DFT results

crystal; space group; case; functional; remark; result; measured
trigonal Pd-Au-Ag-Sn compound Pd2AuAgSn4; P-3m1; neutral interstitial C atom (C(i)), 32-atom cell; r²SCAN; -; largest atomic shift in the host crystal 0.889 Å; -
face-centered cubic rhodium; -; neutral interstitial N atom (N(i)), 27-atom cell; r²SCAN; -; largest atomic shift in the host crystal 0.101 Å; -
tetragonal Mg-Ag-Cu compound Mg5Ag4Cu(110) surface; P4/mmm; 9.1 Å film; SG4; -; electronic density of states near the Fermi level (within about 0.2 eV) 0.406 states/eV per atom; -
tetragonal Fe-Pd compound FePd8; I4/mmm; -; r²SCAN; -; "a-axis length 8.252 Å; unit-cell parameter c 3.882 Å; D_calc 11.40 g/cc; mean NN distance 2.705 Å; closest atom–atom distance 2.690 Å"; -
triclinic zinc cadmium tin arsenide ZnCdSn2As4; P1; -; r²SCAN; -; average volume per atom 26.8 Å3/atom; -
InGaAs2; I-42d; -; PET-OMAD-S (machine-learned potential); -; average volume per atom 25.3 Å3/atom; -
trigonal Hf-Nb-Mn-Al compound Hf2NbMn8Al; P3m1; Zr substitutional on Hf (Zr(Hf)) (next to 3 Al, 12 Mn and 1 Nb), 1 in 6; GGA-PBEsol; -; "a-axis length 4.760 Å; unit-cell parameter c 7.876 Å; average bond length at the dopant site (16 nearest neighbors) 2.833 Å; relative change in volume per atom 0.170 %"; -
monoclinic tantalum niobium molybdenum carbide Ta5Nb2MoC8; C2/m; -; r²SCAN+D3(BJ); -; electronic density of states near the Fermi level (within about 0.4 eV) 0.317 states/eV per atom; -
tetragonal silver indium telluride; I-42d; Rh substitutional on Ag (Rh(Ag)), 1 in 10; r²SCAN+D3(BJ); -; calculated HOMO-LUMO energy gap ΔE_HL 0.000 eV; -
hexagonal Cu-Sn compound Cu3Sn(11-20) surface; P6_3/mmc; 8.2 Å film; r²SCAN+SOC; doubtful: it includes the strain energy of another functional's geometry; γ_surf 1.15 J m-2; -
hexagonal barium hafnium nitride BaHf3N4; P6_3/mmc; Ti substitutional on Hf (Ti(Hf)) (site 2 of 2), 1 in 18; r²SCAN; -; "a-axis length 3.265 Å; unit-cell parameter c 23.17 Å; average bond length at the dopant site (6 nearest neighbors) 2.221 Å; relative change in volume per atom -0.688 %"; -
Cs2UI2Br4; I4/mmm; -; rMS-RPBEl; -; magnetic moment 0.22 μ_B/atom; -
tetragonal barium magnesium silicide BaMg2Si2(100) surface; I4/mmm; 6.9 Å film; HSEsol; -; work function 3.50 eV; -
GdFe5; P6/mmm; neutral Fe vacancy (8-fold site), 36-atom cell, Fe-rich; PET-OMat-S (machine-learned potential); -; E_form 1.90 eV; -
tetragonal rubidium mercury oxide Rb2HgO2; I4/mmm; Se substitutional on O (Se(O)), 1 in 18; r²SCAN; -; "a-axis length 4.193 Å; unit-cell parameter c 14.39 Å; avg. dopant–NN distance 2.368 Å; relative change in volume per atom 3.862 %"; -
wurtzite-derived Mg2N3P; -; Ti substitutional on Mg (Ti(Mg)), 1 in 12; r²SCAN; -; substitutional energy 1.39 eV; -
IrIn3; Pnma; (010) surface, 8.3 Å film; r²SCAN; doubtful: it includes the strain energy of another functional's geometry; γ_surf 0.90 J m-2; -
cubic Na-Ba-Hg-Bi compound NaBaHgBi; F-43m; -; HSE; doubtful; electron band mass 0.42 mₑ; -
L12 FePt3; Pm-3m; Sc substitutional on Fe (Sc(Fe)), 1 in 8; PBEsol+DMFT; not the ground state; "maximum dynamically screened moment of a d shell in the paramagnetic state 2.939 μ_B; largest equal-time local magnetic moment of any d shell 3.069 μ_B"; -
tetragonal Ba2GeIn4Sn3; P-4m2; neutral Ge-on-In antisite defect (Ge(In)) (site 1 of 3), 30-atom cell, from the pure elements; PET-OMat-S (machine-learned potential); -; E_form 0.33 eV; -
hexagonal Nb-Pt-Cu compound NbPtCu; P-6m2; -; MACE-MPA-0 (machine-learned potential); -; bulk elastic modulus 224 GPa; -
Sc3HfAl8; P3m1; neutral C interstitial, 36-atom cell; GGA-PBEsol; -; electronic density of states near the Fermi level (within about 0.4 eV) 0.485 states/eV per atom; -
Hf3Pt2PdZnIn2; Cm; -; GGA-PBEsol; doubtful: it relaxed to a cell whose proportions differ from the given one's by over 8%; electronic density of states near the Fermi level (within about 0.4 eV) 0.394 states/eV per atom; -
HfZr5NbN7; R3m; neutral Zr vacancy (site 1 of 5), 42-atom cell; r²SCAN; -; electronic density of states near the Fermi level (within about 0.4 eV) 0.303 states/eV per atom; -
rhombohedral Mg-Y-Au-Al compound MgYAu4Al2; R-3m; -; HSE; -; electronic density of states near the Fermi level (within about 0.4 eV) 0.296 states/eV per atom; -
hexagonal magnesium boron nitride; -; -; HSE; -; "a-axis length 3.533 Å; unit-cell parameter c 16.02 Å"; a = 3.545, c = 16.035 Å (diffraction)
FeF2; C2/m; (100) surface, 7.7 Å film; HSE03; "not the ground state; doubtful"; CBM depth below vacuum 4.38 eV; -
rhombohedral ordered GaP0.125As0.875; R3; Si substitutional on Ga (Si(Ga)) (site 2 of 4), 1 in 16; HSE; -; substitutional energy 1.30 eV; -
Ni5Si2; Cccm; (010) surface, 11.0 Å film; HSE; -; calculated band gap 0.00 eV; -
monoclinic As3Ga6P2Sb; Cm; -; HSE; -; calculated band gap 1.11 eV; -
orthorhombic V-W-Mo compound VW5Mo6; Immm; -; PET-OMAD-S (machine-learned potential); -; "Voigt–Reuss–Hill shear modulus 104.0 GPa; polycrystalline Young's modulus (Hill) 276.4 GPa; VRH Poisson's ratio 0.329; longitudinal wave velocity of the polycrystalline aggregate 5.398 km/s; shear sound speed (polycrystalline) 2.727 km/s; Debye temperature derived from elastic moduli 366.7 K"; -
FePtCu2; I-4m2; (100) surface, 7.4 Å film; GGA-PBEsol; -; work function 4.91 eV; -